Calculated properties

## tetragonal BaTiO3 (P4mm)
GW (G₀W₀@PBE) results
theoretical minimum direct band gap: 3.667 eV
experimental value: smallest direct gap 3.05 eV (tetragonal, single crystal, 298 K, from k^2 extrapolation, optical absorption edge)

## NiTiGe2 (No. 31), -1.5% biaxial strain in the (001) plane
DFT (r2SCAN) results
mean density of states in a window of roughly ±0.2 eV centred on E_F: 0.443 states/eV per atom
strain energy per atom: 5.461 meV atom⁻¹
mean in-plane stress (negative in compression): -3.657 GPa

## RbCsSiBrI5 (No. 44)
DFT (r2SCAN) results
a: 8.069 Å
unit cell dimension b: 8.119 Å
c: 11.28 Å
mass density: 4.319 g/cc
mean nearest-neighbor separation: 2.922 Å
smallest first-neighbour distance of rubidium: 4.006 Å

## Zr3HfC2N2 (No. 8), +0.75% biaxial strain in the (100) plane
PET-MAD-S 1.6 (machine-learned potential) results
strain energy per atom: 1.964 meV atom⁻¹
mean in-plane stress (negative in compression): 3.350 GPa

## VHf3N4 (No. 221)
DFT (r2SCAN) results
remark: doubtful
volume: 11 Å³/atom

## Zr2SrBaO6 (No. 139)
rigid-ion Morse (force field) results
remark: doubtful
energy relative to the ordered Amm2 structure: 1.759 meV atom⁻¹

## TiAl (titanium aluminide) (No. 187), -1% biaxial strain in the (0001) plane
DFT (PBEsol) results
lowest optical-branch frequency at the BZ center (negative for an imaginary mode): 181.3 cm⁻¹

## Ni3CoGe2Si2 (No. 6)
DFT (PBEsol) results
a: 5.287 Å
unit cell dimension b: 3.260 Å
c: 5.730 Å
mass density: 7.337 g/cc
mean nearest-neighbor separation: 2.288 Å
β (conventional cell): 90.16 °

## fluorite-type Sn2Pt (No. 225)
MACE-MPA-0 (machine-learned potential) results
volume: 24 Å³/atom
experimental value: volume 22.25 Å³/atom (diffraction)

## GaInP2 (No. 156), +3% uniaxial strain along [11-20], other dimensions held
HSE06@PBE results
theoretical band gap: 1.2 eV
experimental value: unstrained GaInP2 (phase not stated): band gap 1.8 eV

## Cd2MgPAs (No. 156), +2.4% uniaxial strain along [11-20]
SCAN results
volume: 21 Å³/atom

## SnSi3O8 (No. 71), -1% biaxial strain in the (001) plane
HSE06@PBE results
theoretical minimum direct band gap: 5.505 eV